Q: What does PBEsol, quasi-harmonic to first order give for Zr5GeSb3 (P63/mcm)?
A: The linear thermal expansivity α averaged from 300 K to 1000 K using the PBEsol functional is 9.7 10⁻⁶/K, the direction-averaged linear CTE at 300 K from PBEsol is 9.3 10⁻⁶/K, the average Grüneisen parameter at 300 K (PBEsol) is 1.78 and the thermal pressure coefficient αK_T at 300 K (PBEsol) is 3.45 MPa/K.

When InI (Cmcm) is measured, the volume is 37.20 Å³/atom (diffraction).
Q: What does r2SCANh give for orthorhombic indium(I) iodide (InI) (Cmcm, No. 63)?
A: The V/N is 38.3 Å3/atom.

Task: estimate the r2SCAN, of the electrons alone, at long wavelengths result for rhombohedral Al2F12LiNa5 (R3, No. 146).
Answer: refractive index 1.361 and birefringence 0.000

Q: What does an optimally tuned hybrid (PBE-based, with a spin-orbit correction) give for orthorhombic mercury(II) bromide iodide (HgIBr) (Pmmn, No. 59)?
A: The theoretical difference between the minimum direct gap and the fundamental gap with the optimally tuned hybrid functional is 0.00 eV.

Q: What does r2SCAN give for orthorhombic GeSnSr (Cmcm, No. 63)?
A: The net magnetization is 0.00 μB/atom.

Q: What does r2SCAN with independent particles and HSE06's gap, at 589 nm give for trigonal germanium(IV) nitride (Ge3N4) (P31c, No. 159)?
A: The refractive-index anisotropy Δn at 589 nm (when below the direct energy gap) is 0.008 and the sub-direct-gap refractive index n(589 nm) is 2.14.

Task: estimate the PBEsol result for hexagonal AgNbS2 (P63/mmc, No. 194).
Answer: ratio of the largest to the smallest principal resistivity 2.73, ρ_el-ph (T = 300 K, lowest-resistivity direction) 135.96 μΩ cm and square-wire resistivity ρ (w = 8 nm, T = 300 K) 198.0 μΩ cm

Q: What does DD-r2SCANH with spin-orbit coupling give for tetragonal Ag2Cl4Zn (I-42m, No. 121)?
A: The theoretical band-gap energy is 5.32 eV.

Task: estimate the r2SCAN result for La4InAl3 (Amm2) (wavelength: 633, thickness: 10).
Answer: CIE 1976 a,b chroma 1, solar absorptance α_s (flat surface) 38 %, visible light transmittance of a film 10 nm thick 19 %, hyperbolic bandwidth 0.00 eV and difference in reflectivity between polarization directions at a wavelength of 633 nm 3 points

Experimentally, SiO2 (phase not stated) has a band gap of 9.0 eV (300 K).
Q: What does HSE06 give for coesite (silicon dioxide)?
A: The theoretical band-gap energy is 7.71 eV.

Q: What does r2SCAN give for cubic rubidium tetrafluoroborate (RbBF4) (F-43m, No. 216)?
A: The electronic dielectric constant is 1.78.

Q: What does r2SCAN give for Nb2Zn5Ga (I4/mmm)?
A: The volumetric mass density is 8.12 g cm⁻³, the signed distance to the hull of all other phases (positive above) is -18 meV atom⁻¹, the cohesive energy (E_coh) is 3.16 eV/atom and the density of states at the Fermi level is 0.23 per eV per atom.

Q: What does PBEsol give for tetragonal B2IrMo2 (P4/mbm, No. 127)?
A: The volumetric mass density is 12.16 g cm⁻³ and the density of states at the Fermi level is 0.42 per eV per atom.

Q: What does PBEsol give for B2 MgRh?
A: The ρ_el-ph (T = 300 K, lowest-resistivity direction) is 5.09 μΩ cm, the ratio of the largest to the smallest principal resistivity is 1.00 and the square-wire resistivity ρ (w = 8 nm, T = 300 K) is 13.2 μΩ cm.

Q: What does PBEsol, at 300 K with vibrations give for tetragonal ordered Hf0.5Ti0.5Pt3 (P4/mmm, No. 123)?
A: The atomic volume at 300 K with phonon contributions (PBEsol) is 15.46 Å3/atom.

Task: estimate the r2SCAN+rVV10 result for trigonal H4MgO4Zn (P-3m1, No. 164).
Answer: V/N 7.8 Å3/atom

Task: estimate the r2SCAN result for rhombohedral AlO3Rh (R3m, No. 160).
Answer: ΔE_f -2.10 eV/atom

Q: What does r2SCAN give for ZnSn(BO3)2 (R-3)?
A: The V/N is 9.6 Å3/atom.

Q: What does r2SCAN give for hexagonal BLiTh (P-62m, No. 189)?
A: The r2SCAN resistivity of a square wire of width 8 nm at 300 K is 140.1 μΩ cm.

Task: estimate the HSE06, on the structure from r2SCAN, of the electrons alone, at long wavelengths result for orthorhombic phosphorus oxynitride (PON) (I212121, No. 24).
Answer: birefringence at the HSE06 level 0.133 and HSE06 refractive index 1.725

Task: estimate the HSE06 result for monoclinic Ge2HBr·2H2O (Cm, No. 8).
Answer: theoretical band-gap energy 1.36 eV

Task: estimate the r2SCAN fit to orders, Monte Carlo result for rhombohedral AuCrSSe (R3m, No. 160) (transition: Néel).
Answer: Néel temperature from energy mapping 77 K

Task: estimate the r2SCAN, of the electrons alone, at long wavelengths result for orthorhombic B2O6RbTa (Ima2, No. 46).
Answer: refractive index 1.772 and birefringence 0.043

Q: What does r2SCAN give for orthorhombic strontium hydroxyfluoride (Sr(OH)F) (Pmn21, No. 31)?
A: The volumetric mass density is 3.52 g cm⁻³, the signed distance to the hull of all other phases (positive above) is 41 meV atom⁻¹ and the cohesive energy (E_coh) is 4.74 eV/atom.